Computed values

compound & space group & theory & result & expt. \\
\hline
rhombohedral GaMn4Ge3 & R3, #146 & r2SCAN meta-GGA & average net Bader charge per Mn atom 0.44 e; average net Bader charge per Ga atom -0.16 e; average net Bader charge per Ge atom -0.53 e & - \\
tetragonal CuRh9Ti2 & P4/mmm, #123 & r2SCAN meta-GGA & density of states at the Fermi level 0.80 per eV per atom & - \\
Sc6Sn2B & Fm-3m & r2SCAN meta-GGA & electron occupation of the 3d subshell per scandium atom 1.8; EF-referenced center of mass of the occupied Sc 3d partial DOS -1.69 eV; electron occupation of the 5s subshell per tin atom 1.4; EF-referenced center of mass of the occupied Sn 5s partial DOS -7.86 eV; electron occupation of the 5p subshell per tin atom 3.5; EF-referenced center of mass of the occupied Sn 5p partial DOS -2.56 eV & - \\
monoclinic C8H18N8O4S2 & P2_1/c, #14 & r2SCAN+rVV10 & computed minimum direct energy gap 3.68 eV & - \\
triclinic C32H24N2O2 & P-1, #2 & r2SCAN+rVV10 & average net Bader charge per C atom 0.11 e; average net Bader charge per H atom 0.05 e; average net Bader charge per O atom -1.15 e; average net Bader charge per N atom -1.28 e & - \\
Rb2LaBiTe4 & P2/m & r2SCAN+rVV10 shifted to the HSE06 gap & refractive index in the long-wavelength limit 2.78; high-frequency relative permittivity 7.75; real part of the complex refractive index at 589 nm 3.32; long-wavelength birefringence 0.291; double refraction for 589 nm light 0.646; optical absorption edge at 1 μm⁻¹ (direct transitions only) 2.34 eV & - \\
monoclinic C7H6ClNO5 & P2_1, #4 & r2SCAN+rVV10 & atomic volume 9.8 Å^3/atom & volume 10.40 Å³/atom (120 K, diffraction) \\
tetragonal PtZr2 & I4/mcm, #140 & r2SCAN meta-GGA & average net Bader charge per Zr atom 0.98 e; average net Bader charge per Pt atom -1.96 e & - \\
orthorhombic Al4RhCoY2 & Amm2, #38 & r2SCAN meta-GGA & electron occupation of the 3p subshell per aluminum atom 2.2; EF-referenced center of mass of the occupied Al 3p partial DOS -2.84 eV & - \\
orthorhombic Mn11Ge8 & Pnma, #62 & r2SCAN meta-GGA & atomic volume 14.1 Å^3/atom & - \\
CaMg3Sn2 & C2/m & r2SCAN meta-GGA & total DOS at the Fermi energy calculated with SOC 0.34 per eV per atom & - \\
cubic Cu2V3N & P4_132, #213 & r2SCAN meta-GGA & zz component of the V electric-field-gradient tensor in its principal axis system 6.81 ×10²¹ V/m²; vanadium electric field gradient (EFG) asymmetry parameter 0.54; absolute value of the nuclear quadrupole coupling constant of vanadium 8.56 MHz; highest NQR transition frequency for V 1.78 MHz; zz component of the Cu electric-field-gradient tensor in its principal axis system -0.27 ×10²¹ V/m²; copper electric field gradient (EFG) asymmetry parameter 0.00 & - \\